According to r²SCAN+U, quadruple perovskite GdCu₃Fe₄O₁₂ has a computed E_g of 0.39 eV.
At the r²SCAN level, cubic V₂ReMn (Fm3̄m) shows a volumetric mass density of 10.56 g/cm³, a signed distance to the hull of all other phases (positive above) of 21 meV atom⁻¹, a cohesive energy of the solid of 5.34 eV/atom and a total density of states (TDOS) at E_F of 0.53 per eV per atom.
According to r²SCAN+U, trigonal CoPa₂O₆ (P3̄m1) has a computed E_g of 2.94 eV.
According to r²SCAN+rVV10, rhombohedral CsNO₃ (R3̄m) (NSP calculation) has a mean atomic volume of 18.4 Å3/atom. As measured, CsNO3 (P31) has a volume of 17.70 Å³/atom (diffraction).
According to r²SCAN, monoclinic La₂O(CN₂)₂ (C2/c) has a formation energy of -1.47 eV/atom.
According to LAK, orthorhombic Sr₂BeP₂ (Ibam) has a formation energy of -1.05 eV/atom.
According to PBE, NaCl has a mean atomic volume of 23.1 Å3/atom. As measured, it has a volume of 22.43 Å³/atom (298 K, diffraction).
At the r²SCAN level, tetragonal NaAlO₂ (P4₁2₁2) shows a shear elastic modulus of 42.9 GPa and a Young's modulus of elasticity of 110 GPa.
According to r²SCAN+rVV10, RbCu2TaO5 (P4/mmm) has a mean atomic volume of 13.9 Å3/atom.
According to r²SCAN+U+rVV10, trigonal MnNbCl₆ (P312) has a formation energy of -1.53 eV/atom.
At the PBE level, rhombohedral Zr₂Co₁₁ (R3̄m) shows a computed E_g of 0.00 eV.
At the HSE06 level, orthorhombic CaCdO₂ (Cmmm) shows a computed direct band gap of 3.28 eV, a volumetric mass density of 5.73 g/cm³ and a signed distance to the hull of all other phases (positive above) of -1 meV atom⁻¹. Measurements on Cd0.5Ca0.5O (alloy, Fm-3m) find an optical gap of 2.83 eV.
According to vdW-DF3-opt2, monoclinic P₂Se₂S (Cm) has a mean atomic volume of 24.8 Å3/atom.
At the r²SCAN level, tetragonal CuAl₃As₂Se₂ (P4̄m2) shows a net magnetic moment μ of 0.00 μB per atom.
At the vdW-DF3-opt2 level, beta-InSe shows a net magnetic moment μ of 0.00 μB per atom.
At the PET-OMat, Reuss's bound at 300 K (on a structure that the potential relaxed and DFT didn't) level, monoclinic MnSnO₄ (P2/c) shows a Reuss bulk modulus at 300 K from a machine-learning interatomic potential of 162 GPa.